Computed values

Formula, Symmetry, System, Functional, Result, experiment
Mn₃CoRuGe₃, P6₃22, -, PBEsol, crystal density 8.477 g/cm^3; mean nearest-neighbor separation 2.434 angstrom; length of lattice vector a 6.983 angstrom; lattice constant c 5.035 angstrom; mean distance d_avg of the 8 nearest atoms from the Ru site 2.491 angstrom, -
KScRu₂O₆, P4/mmm, -, PBEsol, crystal density 5.600 g/cm^3; mean nearest-neighbor separation 2.059 angstrom; length of lattice vector a 3.908 angstrom; lattice constant c 7.421 angstrom; mean distance d_avg of the 12 nearest atoms from the Sc site 2.560 angstrom, -
Sn5Cd2Se3Te4, Imm2, -, PBEsol, crystal density 6.647 g/cm^3; mean nearest-neighbor separation 2.971 angstrom; length of lattice vector a 4.297 angstrom; lattice parameter b 6.117 angstrom; lattice constant c 29.76 angstrom; mean distance d_avg of the 6 nearest atoms from the Cd site 2.966 angstrom, -
Cs3FeO4, I4/mmm, -, HSE06, crystal density 4.606 g/cm^3; mean nearest-neighbor separation 2.286 angstrom; length of lattice vector a 6.738 angstrom; lattice constant c 8.235 angstrom; average Cs-site bond length (first coordination sphere) 3.162 angstrom, -
Nb₆Pd₇, R3̄m, -, r²SCAN, crystal density 10.16 g/cm^3; mean nearest-neighbor separation 2.660 angstrom; length of lattice vector a 5.189 angstrom; lattice constant c 27.39 angstrom; average Pd-site bond length (first coordination sphere) 2.788 angstrom, -
K₂PbSnO₄, P6̄m2, -, r²SCAN, crystal density 4.864 g/cm^3; mean nearest-neighbor separation 2.215 angstrom; length of lattice vector a 4.049 angstrom; lattice constant c 11.26 angstrom; mean distance d_avg of the 5 nearest atoms from the K site 2.602 angstrom, -
BaPd₂Si, Pmmn, -, r²SCAN, crystal density 6.870 g/cm^3; mean nearest-neighbor separation 2.702 angstrom; length of lattice vector a 4.310 angstrom; lattice parameter b 6.871 angstrom; lattice constant c 6.175 angstrom; mean distance d_avg of the 6 nearest atoms from the Pd site 2.615 angstrom, -
BPH5Br, Cmc21, -, HSE06+D3, crystal density 1.803 g/cm^3; mean nearest-neighbor separation 1.407 angstrom; length of lattice vector a 7.734 angstrom; lattice parameter b 6.555 angstrom; lattice constant c 9.211 angstrom; mean distance d_avg of the 3 nearest atoms from the P site 1.401 angstrom, -
BaSb₂O₆ (barium antimonate), P3̄1m, -, PBEsol, crystal density 5.587 g/cm^3; mean nearest-neighbor separation 2.085 angstrom; length of lattice vector a 5.335 angstrom; lattice constant c 5.750 angstrom; mean distance d_avg of the 6 nearest atoms from the Ba site 2.689 angstrom, "a = 5.304, c = 5.76 Å (294 K, diffraction)"
Ba₂SrCdTe₄, Imma, "Imma ordered phase, 62% dissimilar pairs", HSE06, crystal density 5.354 g/cm^3; mean nearest-neighbor separation 3.284 angstrom; length of lattice vector a 9.471 angstrom; lattice parameter b 13.60 angstrom; lattice constant c 9.486 angstrom, -
Ca₂CoOsO₆, I4/m, -, PBEsol, crystal density 6.389 g/cm^3; mean nearest-neighbor separation 2.020 angstrom; length of lattice vector a 5.290 angstrom; lattice constant c 7.900 angstrom; mean distance d_avg of the 12 nearest atoms from the Ca site 2.711 angstrom, -
Ni₆InGaN, P4₂/mmc, -, r²SCAN, crystal density 8.985 g/cm^3; mean nearest-neighbor separation 2.037 angstrom; length of lattice vector a 5.281 angstrom; lattice constant c 7.300 angstrom, -
post-aragonite calcium carbonate, -, -, HSE06, crystal density 3.073 g/cm^3; mean nearest-neighbor separation 1.515 angstrom; length of lattice vector a 4.923 angstrom; lattice parameter b 5.102 angstrom; lattice constant c 4.306 angstrom; mean distance d_avg of the 16 nearest atoms from the Ca site 2.811 angstrom, "CaCO3 (calcite, R-3c): density = 2.7 g/cm³"
Rb4AuI2Cl, P-1, -, HSE06, crystal density 3.687 g/cm^3; mean nearest-neighbor separation 3.532 angstrom; length of lattice vector a 10.16 angstrom; lattice parameter b 10.18 angstrom; lattice constant c 10.18 angstrom, -
CuBiS₂, R3̄m, -, r²SCAN, crystal density 7.044 g/cm^3; mean nearest-neighbor separation 2.655 angstrom; length of lattice vector a 3.890 angstrom; lattice constant c 18.17 angstrom; mean distance d_avg of the 6 nearest atoms from the Cu site 2.596 angstrom, "CuBiS2 (emplectite, Pnma): density = 6.393 g/cm³ (single crystal, X-ray density, X-ray diffraction)"
ZrSnPtSe₆, P3m1, -, r²SCAN+D3(BJ), crystal density 6.673 g/cm^3; mean nearest-neighbor separation 2.636 angstrom; length of lattice vector a 3.771 angstrom; lattice constant c 17.76 angstrom; mean distance d_avg of the 6 nearest atoms from the Zr site 2.688 angstrom, -
C₁₂H₁₂Se₄, C2/m, at 4.5 GPa, HSE06+D3, crystal density 2.861 g/cm^3; mean nearest-neighbor separation 1.241 angstrom; average Se-site bond length (first coordination sphere) 1.848 angstrom, -
Ba₄Zr₄O₁₁, Amm2, -, r²SCAN, crystal density 6.082 g/cm^3; mean nearest-neighbor separation 2.269 angstrom; length of lattice vector a 8.410 angstrom; lattice parameter b 8.410 angstrom; lattice constant c 8.416 angstrom; average Ba-site bond length (first coordination sphere) 2.954 angstrom, -
VPdSi, Pnma, -, PBEsol, crystal density 7.539 g/cm^3; mean nearest-neighbor separation 2.405 angstrom; length of lattice vector a 6.056 angstrom; lattice parameter b 3.728 angstrom; lattice constant c 7.237 angstrom; mean distance d_avg of the 15 nearest atoms from the V site 2.864 angstrom, -
CdCrRh₄Ga₂, P4/mmm, -, r²SCAN, crystal density 10.45 g/cm^3; mean nearest-neighbor separation 2.621 angstrom; length of lattice vector a 4.288 angstrom; lattice constant c 6.186 angstrom; mean distance d_avg of the 8 nearest atoms from the Cd site 2.691 angstrom, -
CaAgAs, P6̄2m, -, r²SCAN, crystal density 5.756 g/cm^3; mean nearest-neighbor separation 2.833 angstrom; length of lattice vector a 7.208 angstrom; lattice constant c 4.286 angstrom; shortest interatomic distance involving Ag 2.753 angstrom, "a = 7.213, c = 4.272 Å (hexagonal ordered-Fe2P type, 300 K, powder XRD)"
NbMo₃, Immm, -, r²SCAN, crystal density 9.786 g/cm^3; mean nearest-neighbor separation 2.739 angstrom; length of lattice vector a 3.185 angstrom; lattice parameter b 4.502 angstrom; lattice constant c 18.02 angstrom; mean distance d_avg of the 8 nearest atoms from the Nb site 2.765 angstrom, -
PbZnS2, I-42d, -, r²SCAN, crystal density 5.909 g/cm^3; mean nearest-neighbor separation 2.477 angstrom; length of lattice vector a 6.721 angstrom; lattice constant c 8.379 angstrom; mean distance d_avg of the 2 nearest atoms from the S site 2.336 angstrom, -
Li₂PdIn, F4̄3m, -, PBEsol, crystal density 6.216 g/cm^3; mean nearest-neighbor separation 2.732 angstrom; length of lattice vector a 6.310 angstrom; mean distance d_avg of the 8 nearest atoms from the Pd site 2.732 angstrom, -
Sr2GaTe4, P21/m, -, r²SCAN, crystal density 5.241 g/cm^3; mean nearest-neighbor separation 2.837 angstrom; length of lattice vector a 8.033 angstrom; lattice parameter b 6.651 angstrom; lattice constant c 9.365 angstrom; conventional unit cell angle β 107.0 degrees, -
CsKNaAs, P3̄m1, -, PBEsol, crystal density 3.161 g/cm^3; mean nearest-neighbor separation 3.329 angstrom; length of lattice vector a 5.344 angstrom; lattice constant c 11.47 angstrom; mean distance d_avg of the 3 nearest atoms from the As site 3.087 angstrom, -
BiSeBr (bismuth selenobromide), P2₁/m, -, HSE06+D3, crystal density 6.223 g/cm^3; mean nearest-neighbor separation 2.875 angstrom; length of lattice vector a 6.442 angstrom; lattice parameter b 4.151 angstrom; lattice constant c 7.343 angstrom; conventional unit cell angle β 90.86 degrees, "BiSeBr (Pnma): density = 6.94 g/cm³ (298 K, X-ray)"
Cu₂CaGeTe₄, I4̄, -, r²SCAN, crystal density 5.060 g/cm^3; mean nearest-neighbor separation 2.660 angstrom; length of lattice vector a 6.226 angstrom; lattice constant c 12.70 angstrom; mean distance d_avg of the 4 nearest atoms from the Ca site 3.005 angstrom, -
Nb₆GaSn, Pm3̄, -, r²SCAN, crystal density 8.648 g/cm^3; mean nearest-neighbor separation 2.637 angstrom; length of lattice vector a 5.232 angstrom; mean distance d_avg of the 12 nearest atoms from the Sn site 2.942 angstrom, -
InGaAl4Sb2As4, C2/m, -, r²SCAN, crystal density 5.479 g/cm^3; mean nearest-neighbor separation 2.591 angstrom; length of lattice vector a 6.685 angstrom; lattice parameter b 12.14 angstrom; lattice constant c 6.700 angstrom; conventional unit cell angle β 111.3 degrees, -
Ni₅InSn₂, R3m, at 2 GPa, r²SCAN, crystal density 9.080 g/cm^3; mean nearest-neighbor separation 2.491 angstrom; mean distance d_avg of the 8 nearest atoms from the In site 2.783 angstrom, -
KAlSe₂, I4/mcm, -, PBEsol, crystal density 3.660 g/cm^3; mean nearest-neighbor separation 2.619 angstrom; length of lattice vector a 7.966 angstrom; lattice constant c 6.406 angstrom; mean distance d_avg of the 10 nearest atoms from the K site 3.353 angstrom, -